formula; symmetry; case; experiment; method; remark; result
orthorhombic TaCoCuAl; Pmm2, orthorhombic; -; -; r2SCAN meta-GGA; -; "density 10.12 g/cm³; mean distance to the nearest neighbour 2.429 Å; lattice constant a 2.716 Å; lattice constant b 3.885 Å; lattice constant c 5.136 Å; mean distance from the Ta site to its 12 nearest neighbours 2.716 Å"
antiperovskite Ca3SnO; Pm-3m; -; volume = 22.59 Å³/atom (diffraction); DFT-LDA; -; volume 20.9 Å³ per atom
tetragonal ScBN2; P4/mmm, tetragonal; -; -; DFT (PBE); -; formation energy 0.12 eV per atom
rhombohedral Eu2SrP2O8; R-3m, rhombohedral; -; -; DFT (PBEsol); -; formation energy -2.96 eV per atom
orthorhombic ZrMoTi2Si4; Pmmm, orthorhombic; -; -; PET-OMat-S (machine-learned potential); -; volume 15.6 Å³ per atom
NbP2; I4/mmm; on the lattice of NbAs2; -; MACE-MPA-0 (machine-learned potential); -; bulk modulus 67 GPa
monoclinic Ta2Nb3As5; C2/m, monoclinic; at 6 GPa; -; DFT (PBEsol); -; density of states within about 0.2 eV of the Fermi level 0.588 states/eV per atom
hexagonal manganese monotelluride (MnTe); P63/mmc, hexagonal; applied [11-20]–[0001] shear of +4.5%; -; DFT (PBE); -; magnetic moment 0.00 μB per atom
PdCo2; C2/m; -; -; DFT-LDA; doubtful: it includes the strain energy of another functional's geometry; formation energy 0.17 eV per atom
rhombohedral ScInGa2O6; R3, rhombohedral; ε_biax = +0.8% in the (0001) plane; -; DFT (PBE); without LO-TO splitting; highest zone-center phonon 609 cm⁻¹
natrite (disodium carbonate); -; ε_biax = +2.4% in the (001) plane; Na2CO3 (C2/m): highest zone-centre phonon = 1425 cm⁻¹ (film, 80 K, infrared absorption); DFT (PBE); without LO-TO splitting; highest zone-center phonon 1387 cm⁻¹
β-quartz silicon(IV) oxide; -; -; volume = 13.23 Å³/atom (diffraction); r2SCAN meta-GGA; -; volume 13.7 Å³ per atom
tetragonal PbTi2SnO6; P4/mmm, tetragonal; -; -; SevenNet-l3i5 (machine-learned potential); -; formation energy -2.23 eV per atom
monoclinic LiAg3Ir2O6; C2/m, monoclinic; under uniaxial strain of -3% in the [010] direction; -; DFT (PBEsol); -; "density of states within about 0.4 eV of the Fermi level 0.579 states/eV per atom; largest spin moment on one atom 0.000 μB"
orthorhombic CrTi2HfN4; Pmmm, orthorhombic; -; -; DFT (PBEsol); -; "lattice constant a 3.026 Å; lattice constant b 4.295 Å; lattice constant c 5.955 Å; density 8.202 g/cm³; mean distance to the nearest neighbour 2.084 Å; shortest distance from Ti to its first shell of neighbours 2.061 Å"
monoclinic Ru2GeSi; P21, monoclinic; ε_biax = -1% in the (001) plane; -; DFT (PBEsol); -; "energy relative to the unstrained cell 2.425 meV/atom; mean in-plane stress, positive in tension -2.881 GPa"